## Zr2TiCN2 (P3m1)
DFT-r2SCAN results
density of states within about 0.2 eV of the Fermi level: 0.316 states/eV per atom

## Ge2Se3Sn4Te3 (P2/m), at 1 GPa
DFT-r2SCAN results
longest distance from Te to its first shell of neighbours: 3.151 Å
change in volume: -1.891 %

## AlKTe2 (C2/c)
DFT-r2SCAN results
lattice constant a: 9.086 Å
lattice constant c: 6.744 Å
density: 3.579 g/cm³
mean distance to the nearest neighbour: 2.857 Å
β of the conventional cell: 122.0 °
shortest distance from Al to another atom: 2.634 Å

## Ba2IrPtO6 (P-3m1)
DFT-PBEsol results
lattice constant a: 5.583 Å
lattice constant c: 5.537 Å
density: 8.419 g/cm³
mean distance to the nearest neighbour: 2.176 Å

## simple hexagonal Si, started as Cmcm
DFT-HSE06 results
density of states within about 0.4 eV of the Fermi level: 0.324 states/eV per atom
energy relative to the P6/mmm structure: 0.00 meV/atom

## Al4As5B2Sb (P3m1)
DFT (LDA) results
energy of formation: -0.03 eV/atom

## Ir2Mg2ScTiZn2 (P-4m2), on the lattice of Mg2TiVIr2Zn2
DFT-PBEsol results
calculated band gap: 0.00 eV

## Ca3CuPd (P2_1/m)
PET-OMAD-S (machine-learned potential) results
volume: 25.0 Å³/atom

## Co2Fe3Mn2 (I4mm)
PET-OMat-S (machine-learned potential) results
elastic constant C44: 100.7 GPa
Poisson's ratio (Hill average): 0.245
longitudinal speed of sound in a polycrystal: 5.058 km/s
transverse speed of sound in a polycrystal: 2.938 km/s
elastic Debye temperature: 434.9 K

## Au2CuSn4 (C2/m), +4.5% biaxial strain in the (010) plane
DFT-r2SCAN results
remark: doubtful
energy relative to the unstrained cell: 23.88 meV/atom

## Ba3Ag3AlCd2Ge6 (F222)
WC results
density of states within about 0.4 eV of the Fermi level: 0.278 states/eV per atom

## SbSe2 (R-3m)
HSE06+D3(BJ) results
volume: 24.6 Å³/atom

## Ga3InPSb3 (Amm2), -3% biaxial strain in the (100) plane
DFT-r2SCAN results
volume: 26.9 Å³/atom

## CsInBiH (P3m1), +2% biaxial strain in the (0001) plane, other dimensions held
DFT-HSE06 results
reflectance at 589 nm: 26.18 %
refractive index at 589 nm: 2.983
extinction coefficient at 589 nm: 0.547
refractive index at 193 nm: 1.216
extinction coefficient at 193 nm: 1.729

## AgCu (P4/mmm)
MN12-SX results
remark: doubtful
mean Fermi velocity: 14.94 10⁵ m/s

## CoNi5 (P-62m), +2% biaxial strain in the (0001) plane, other dimensions held
DFT-PBEsol results
net moment: 0.83 μB/atom

## AgAuS (P1), P1 order with 62% unlike pairs
rev-vdW-DF2 results
volume: 22.9 Å³/atom

## HfPt2S2Se4 (P3m1), -1.6% biaxial strain in the (0001) plane
HSE06+D3 results
lattice constant a: 3.602 Å
lattice constant c: 17.36 Å
density: 8.075 g/cm³
mean distance to the nearest neighbour: 2.485 Å
shortest distance from Pt to its first shell of neighbours: 2.400 Å
longest distance from Pt to its first shell of neighbours: 2.477 Å

## C7H6FN3O4S2 (P1), +2.4% biaxial strain in the (001) plane, other dimensions held
HSE06+D3 results
mean distance to the nearest neighbour: 1.228 Å
shortest distance from N to its first shell of neighbours: 1.014 Å
longest distance from N to its first shell of neighbours: 1.295 Å

## Gd2S3-type Sc2O3 (Pnma)
DFT-HSE06 results
calculated band gap: 4.04 eV
experiment: Sc2O3 (Ia-3): band gap = 5.9 eV (single crystal)

## Zr2CoGe (P21/m)
DFT-r2SCAN results
energy of formation: -0.61 eV/atom

## CrN4Nb2Ta (R3m)
PET-OMat-S (machine-learned potential) results
elastic constant C44: 101.2 GPa
Poisson's ratio (Hill average): 0.345
longitudinal speed of sound in a polycrystal: 6.421 km/s
transverse speed of sound in a polycrystal: 3.126 km/s
elastic Debye temperature: 478.4 K

## Cu2Ni2Al5Si3 (Fmm2)
DFT-r2SCAN results
remark: doubtful
density of states within about 0.4 eV of the Fermi level: 0.265 states/eV per atom

## FeGaMn2 (P4/mmm)
rMS-RPBEl results
density of states within about 0.2 eV of the Fermi level: 0.712 states/eV per atom
mean Fermi velocity: 2.576 10⁵ m/s
spin polarisation near the Fermi level: 38.30 %
largest spin moment on one atom: 2.782 μB

## SnV2W3 (Cmmm)
DFT-r2SCAN results
lattice constant a: 4.372 Å
lattice constant b: 13.07 Å
lattice constant c: 3.291 Å
density: 13.64 g/cm³
mean distance to the nearest neighbour: 2.687 Å

## CSi (P4_122)
DFT (LDA) results
volume: 10.7 Å³/atom
experiment: CSi (R3m): volume = 10.33 Å³/atom (diffraction)

## Fe2Ni7Pt3 (C2/m)
SOGGA results
calculated band gap: 0.00 eV

## Al3FeRu4 (P4/mmm), -2.25% uniaxial strain along [001]
rev-vdW-DF2 results
net moment: 0.00 μB/atom

## B2NSb (P3m1)
PET-OMat-S (machine-learned potential) results
remark: doubtful: it includes the strain energy of another functional's geometry
energy of formation: 0.78 eV/atom

## MoReSe4, isolated sheet, +1% uniaxial strain along a shortest lattice vector
WC results
calculated band gap: 0.00 eV

## C7H8S (P21), at 6 GPa
HSE06+D3 results
calculated band gap: 4.42 eV

## CoW (Pm-3m)
DFT-PBEsol results
remark: not the ground state
density of states within about 0.2 eV of the Fermi level: 1.826 states/eV per atom
mean Fermi velocity: 2.767 10⁵ m/s
spin polarisation near the Fermi level: -39.57 %
largest spin moment on one atom: 1.270 μB